Crystal	Space group	Case	observed	Functional	Remark	Result
BiLaO$_3$	C2/m, #12	-	-	MACE-MPA-0 (machine-learned potential)	-	lowest zone-center optical phonon frequency (negative if imaginary) -103.0 cm-1
RuPtAl	Cmcm	-	-	MACE-MPA-0 (machine-learned potential)	-	Voigt–Reuss–Hill shear modulus 64.41 GPa; E$_{VRH}$ 176.4 GPa; ν$_H$ 0.370; polycrystalline P-wave velocity 5.000 km s⁻¹; transverse acoustic velocity v$_T$ in polycrystalline form 2.273 km s⁻¹; θ$_D$ from elastic constants 313.9 K
Ba2BiTaO6	C2/m	-3% uniaxial strain along [010]	-	DFT-HSE06	-	volume per atom 15.5 Å3/atom
In3Al2As2Sb3	Cm	-	-	DFT-HSE06	-	calculated band-gap energy 0.74 eV
IrV$_9$	C2/m, #12	-	-	PET-OMat-S (machine-learned potential)	-	incompressibility 196 GPa
wurtzite-stannite Cu$_2$MgSiS$_4$	-	+0.5% biaxial strain in the (001) plane	unstrained Cu2MgSiS4 (Pmn21): band gap 3.2 eV (powder, UV/Vis/NIR diffuse reflectance)	DFT-HSE06	-	calculated E$_g$ (direct) 3.073 eV
α-PbO2-type tin(IV) oxide	Pbcn, #60	-1.2% uniaxial strain along [001]	unstrained SnO2 (P42/mnm): refractive index 2 (mean index)	LAK	-	photon energy at which the absorption coefficient reaches 10 μm⁻¹ 4.588 eV; R at 589 nm 10.48 %; n at 589 nm 1.958; k at 589 nm 0.000; n at 193 nm 2.168; k at 193 nm 0.425
Cu$_3$Ta	Pmmn, #59	-	-	DFT (LDA)	-	R at 589 nm 54.94 %; n at 589 nm 3.587; k at 589 nm 3.287; n at 193 nm 1.296; k at 193 nm 2.084
Zn$_3$HgSTe$_3$	R3m, #160	+1.5% biaxial strain in the (0001) plane, other dimensions held	-	Stillinger-Weber (force field)	-	E$_{strained}$ − E$_{unstrained}$ 5.086 meV/atom; ⟨σ$_∥$⟩ (tension positive) 1.887 GPa
Ga$_2$BN$_3$	Imm2, #44	at 5 GPa	-	GAM	-	harmonic average of the effective mass of holes over crystal directions 0.490 m₀
stannous sulfide (SnS)	Pm$\bar{3}$m, #221	-	SnS (Pnma): volume 24.31 Å³/atom (diffraction)	DFT-HSE06	-	volume per atom 21.8 Å3/atom
NiPtBa$_2$S$_6$	Fm$\bar{3}$m, #225	at 2 GPa	-	DFT-HSE06	-	calculated band-gap energy 0.00 eV
VMnAl2	P4/mmm	-	-	DFT-HSE06	doubtful	volume per atom 14.5 Å3/atom
Ga2AlPTe3	Cm	-	-	M06-2X	doubtful	calculated band-gap energy 3.03 eV
CH$_4$As$_2$Te	P2$_1$/c, #14	-	-	r²SCAN-L	-	m$_e$* 1.00 m₀
Ruddlesden-Popper dibarium stannate	-	-	-	PET-OMAD-S (machine-learned potential)	-	incompressibility 104 GPa
Sn$_2$CoSrGe	I4mm, #107	-	-	DFT-r2SCAN	-	average DOS within approximately ±0.2 eV of the Fermi level 0.460 states/eV per atom; Voigt–Reuss–Hill shear modulus 32.33 GPa; E$_{VRH}$ 84.20 GPa; C11 111.5 GPa; C12 47.80 GPa; C13 49.99 GPa
VNO$_2$Cl$_6$	Cmmm, #65	-	-	MACE-MPA-0+D3(BJ) (machine-learned potential)	-	volume per atom 25.1 Å3/atom
urea (CH4N2O)	P-421m	at 3 GPa	CH4N2O (P-421m) at ambient pressure: volume 9.09 Å³/atom (60 K, diffraction)	DFT (LDA)	-	volume per atom 7.3 Å3/atom
ytterbium oxysulfide (Yb$_2$O$_2$S)	P$\bar{3}$m1, #164	at 6 GPa	Yb2O2S (P-3m1) at ambient pressure: a = 3.722 Å (powder XRD), density 8.69 g/cm³ (X-ray)	DFT-HSE06	-	lattice constant a 3.646 angstrom; c-axis lattice parameter 6.369 angstrom; density 9.289 g/cm^3; average distance from each atom to its closest neighbor 2.296 angstrom; shortest S–neighbor distance in the first coordination shell 2.770 angstrom; maximum first-shell bond length around sulfur 2.770 angstrom
CrAs2	Pnn2	-	-	MACE-MPA-0+D3(BJ) (machine-learned potential)	doubtful: it relaxed to a cell whose proportions differ from the given one's by over 8%	formation energy -0.14 eV/atom
La$_2$AsPO$_8$	I$\bar{4}$, #82	+2% uniaxial strain along [100]	-	DFT-r2SCAN	-	calculated band-gap energy 4.95 eV
Sr$_3$Pb$_3$N$_2$Bi$_2$	P$\bar{3}$m1, #164	at 3 GPa	-	PET-OMat-S (machine-learned potential)	-	volume per atom 26.6 Å3/atom
Fe$_2$Sc$_7$Te$_2$	Imm2, #44	-	-	DFT-PBEsol	-	formation energy -0.53 eV/atom
PdPtNiGa	P4/nmm	-	-	DFT-r2SCAN	-	calculated band-gap energy 0.00 eV
Au$_2$Pd$_6$Cr	C2/m, #12	-	-	WC	not the ground state	magnetic moment per atom 0.37 μ_B/atom
zinc indium selenide (ZnIn$_2$Se$_4$)	R3m, #160	-	ZnIn2Se4 (tetragonal, I-4): density 5.443 g/cm³ (calculated from measured lattice constants)	r²SCAN+D3(BJ)	-	lattice constant a 4.038 angstrom; c-axis lattice parameter 38.79 angstrom; density 5.555 g/cm^3; average distance from each atom to its closest neighbor 2.558 angstrom
NiAu$_6$Nb	P4/mmm, #123	-	-	PET-OMat-S (machine-learned potential)	-	formation energy 0.10 eV/atom
C7H7NO2S4	P21/c	-	-	PBEsol+D3(BJ)	doubtful: it includes the strain energy of another functional's geometry	formation energy -0.23 eV/atom
HgCuAgGeTe$_4$	Ama2, #40	-	-	DFT-r2SCAN	-	formation energy -0.08 eV/atom
IrPt$_5$Ge$_3$	Amm2, #38	-	-	DFT-PBEsol	-	formation energy -0.30 eV/atom
C$_6$F$_4$S$_4$	P2$_1$/c, #14	-	-	HSE06+D3(BJ)	-	formation energy -0.30 eV/atom